Calculated properties

formula; symmetry; system; method; remark; result; expt.
ScInSe2; P63/mmc; -; PBEsol; -; atomic volume 24 A^3/atom; -
Y2Sc2InN5; Immm, #71; -; PBEsol; -; electron effective mass m* 0.29 m0; -
CaAg2Ga4; I4/mmm, #139; -; PBEsol; without LO-TO splitting; highest optical phonon frequency at Γ 218 cm⁻¹; -
Hf2Au3Zn; P4mm, #99; -; r²SCAN; -; bulk resistivity × MFP, c direction 17.99 10⁻¹⁶ Ω m²; -
Ga2CO; I-42d, #122; -; HSE06; -; computed E_g (direct) 2.805 eV; -
Y3Si2N3O4; I-4m2, #119; -; MACE-MPA-0 (machine-learned potential); -; formation energy per atom -2.3 eV per atom; -
Fr2PIBr4; I4mm, #107; -; r2SCAN+D3(BJ)-ATM; -; electron effective mass m* 0.81 m0; -
HfCuSn; P63mc, #186; uniaxial [1-100] strain of -2%; HSE06; -; computed VBM–CBM gap 0.0 eV; -
NaMgSb; F-43m, #216; -; HSE06; -; computed VBM–CBM gap 1.8 eV; -
SnGeSi; C2/m; -; PBEsol; without LO-TO splitting; highest optical phonon frequency at Γ 421 cm⁻¹; -
Mg2Hf4CN; P-3m1; on the lattice of Mg2Ti4CN; HSE06; -; computed VBM–CBM gap 0.0 eV; -
Zr2Ir2BiSb; P-4m2; -; r²SCAN; -; atomic volume 22 A^3/atom; -
Y3Ag4InO8; R-3m; -; PBEsol; -; computed E_g (direct) 1.871 eV; -
Rh2ZnAl; P4/mmm, #123; -; HSE06; -; formation energy per atom -1.0 eV per atom; -
In2PBi; I-42d, #122; -; HSE06; -; atomic volume 31 A^3/atom; -
AlBP2; R3m; -; PBEsol; without LO-TO splitting; highest optical phonon frequency at Γ 707 cm⁻¹; -
V3Co6ZnGa2; Immm, #71; -; PBEsol; -; "alloy formation enthalpy from the Fm-3m parent compounds VCo2Ga and VCo2Zn -1.097 meV/atom; isotropic Poisson ratio (VRH) 0.322; polycrystalline longitudinal sound velocity 6.312 km s⁻¹; polycrystalline transverse sound velocity 3.235 km s⁻¹; elastic Debye temperature θ_D 479.4 K"; -
La2Ni8AlSi; Immm, #71; -; PBEsol; -; atomic volume 14 A^3/atom; -
Ti2PtAl3; P3m1; -; HSE06; -; density of states within about 0.2 eV of the Fermi energy 0.326 states/eV per atom; -
PbSi4C5; P3m1, #156; -; PBEsol; -; formation energy per atom 0.2 eV per atom; -
SiGe; P3m1; at 4.5 GPa; GW (G₀W₀@PBEsol); -; computed E_g (direct) 1.474 eV; -
Pb5Se7; C2/m, #12; cell parameters taken from Sn5Se7; r²SCAN; -; softest optical mode frequency at q = 0 (negative if unstable) 22.73 cm⁻¹; -
beta-lead dioxide; P42/mnm, #136; under biaxial strain of +0.5% in the (110) plane; PBEsol; -; computed VBM–CBM gap 0.0 eV; unstrained PbO2 (β, P42/mnm): optical gap = 1.7 eV
lead iodide; Pnma, #62; -; LDA; -; atomic volume 35 A^3/atom; PbI2 (R-3m): volume = 41.84 Å³/atom (diffraction)